First-principles data

orthorhombic NbTaY2O8 [Immm, #71] by MACE-MPA-0 (machine-learned potential) (remark: without LO-TO splitting) → maximum zone-center phonon frequency (no LO-TO splitting) 758 1/cm
tetragonal AlFeBi2O6 [P4/mmm, #123], at 3 GPa by PBE+U (remark: doubtful) → largest local spin magnetic moment μ_spin 4.143 μB
Sc4S3Se3, sheet by HSE06 → computed electronic band gap 2.5 eV
tetragonal MnTiPb2O6 [P4/mmm, #123] by PBE → a 3.935 Å, c 7.798 Å, density 8.435 g/cm3, average nearest-neighbor distance ⟨dNN⟩ 2.098 Å, distance from manganese to the closest atom in its first coordination shell 1.897 Å, longest center-to-vertex distance in the Mn coordination polyhedron 1.967 Å
monoclinic FeMnRb2F8 [P2_1/c, #14] by PBE+U → largest local spin magnetic moment μ_spin 4.410 μB
Ti2TaNbB8 [Pmmm], +3% biaxial strain in the (100) plane by PBEsol → a 3.023 Å, lattice parameter b 5.456 Å, c 6.654 Å, density 6.900 g/cm3, average nearest-neighbor distance ⟨dNN⟩ 1.986 Å, distance from niobium to the closest atom in its first coordination shell 2.455 Å
VOF [P21/c], +1% uniaxial strain along [001] by PBEsol → density of states within about 0.4 eV of the Fermi energy 0.377 states/eV per atom, spin polarization ratio near the Fermi energy 99.56 %, largest local spin magnetic moment μ_spin 1.908 μB, energy difference ΔE with respect to the unstrained lattice 0.755 meV per atom, σ (uniaxial, tension positive) 2.521 GPa
cubic TiZrBa2O6 [Fm-3m, #225], +1% biaxial strain in the (001) plane by rigid-ion Morse (force field) → energy difference ΔE with respect to the unstrained lattice 2.231 meV per atom, mean biaxial stress (tension positive) 2.560 GPa
rhombohedral Cr3Li2TeO8 [R-3m, #166], +0.75% biaxial strain in the (10-10) plane by PET-OMat-S (machine-learned potential) → volume 11 Å3/atom
orthorhombic Nb2CN [Cmmm, #65] by PBE → density of states within about 0.4 eV of the Fermi energy 0.398 states/eV per atom
rhombohedral Nb4TiC2N3 [R-3m, #166], at 7.5 GPa by PET-OMAD-S (machine-learned potential) → volume 10 Å3/atom
tetragonal IrRuGeSi [P4mm, #99] by LAK → density of states within about 0.2 eV of the Fermi energy 0.420 states/eV per atom
orthorhombic MoW3Se6Te2 [Pmm2, #25] by PET-OMat-S+D3(BJ) (machine-learned potential) (remark: without LO-TO splitting) → maximum zone-center phonon frequency (no LO-TO splitting) 330 1/cm
tetragonal HgCl [I4/mmm, #139] by LDA → volume 25 Å3/atom [expt.: volume 27.35 Å³/atom (diffraction)]
orthorhombic AlCaLiP2 [Pmmm, #47], -2.25% biaxial strain in the (001) plane by LDA (remark: doubtful) → energy difference ΔE with respect to the unstrained lattice 6.756 meV per atom
tetragonal TaZrCa2O6 [P4/mmm, #123] by r2SCAN → formation energy from the elements -3.2 eV per atom
cubic ordered Mg0.75Cd0.25O [Pm-3m, #221] by PBEsol → Hill shear modulus 88.88 GPa, Young's modulus (Voigt–Reuss–Hill average) 223.4 GPa, elastic constant C11 254.9 GPa, elastic constant C12 102.4 GPa, elastic constant C44 98.44 GPa
orthorhombic SiO2 [C222_1, #20] by r2SCAN → electron effective mass 0.55 m0 [expt.: SiO2 (amorphous): electron mass 0.5 m_e (film, tunnelling effective mass, thermally grown thin oxide, Fowler-Nordheim tunnelling)]
full-Heusler InCo2Fe, at 6 GPa by PET-OMat-S (machine-learned potential) → lowest zone-centre optic mode frequency (negative when imaginary) 185.7 1/cm
HfSSe, 2D sheet, +0.5% biaxial strain in its plane by r2SCAN → energy difference ΔE with respect to the unstrained lattice 0.518 meV per atom, average in-plane stress (tensile positive) 0.482 N/m
tetragonal TiSiO4 [I4_1md, #109] by PBEsol → lowest zone-centre optic mode frequency (negative when imaginary) -66.48 1/cm, relative permittivity εr (electronic contribution, averaged over directions) 5.903, direction-averaged n(0) 2.430
monoclinic VNiLa2O6 [P2_1/c, #14] by PBE+U → formation energy from the elements -3.0 eV per atom
rhombohedral Cr2Fe2BaO8 [R-3, #148] by PBE+U → a 5.114 Å, c 23.12 Å
trigonal BiGaO4 [P3_121, #152] by PBE0@PBE → computed electronic band gap 3.1 eV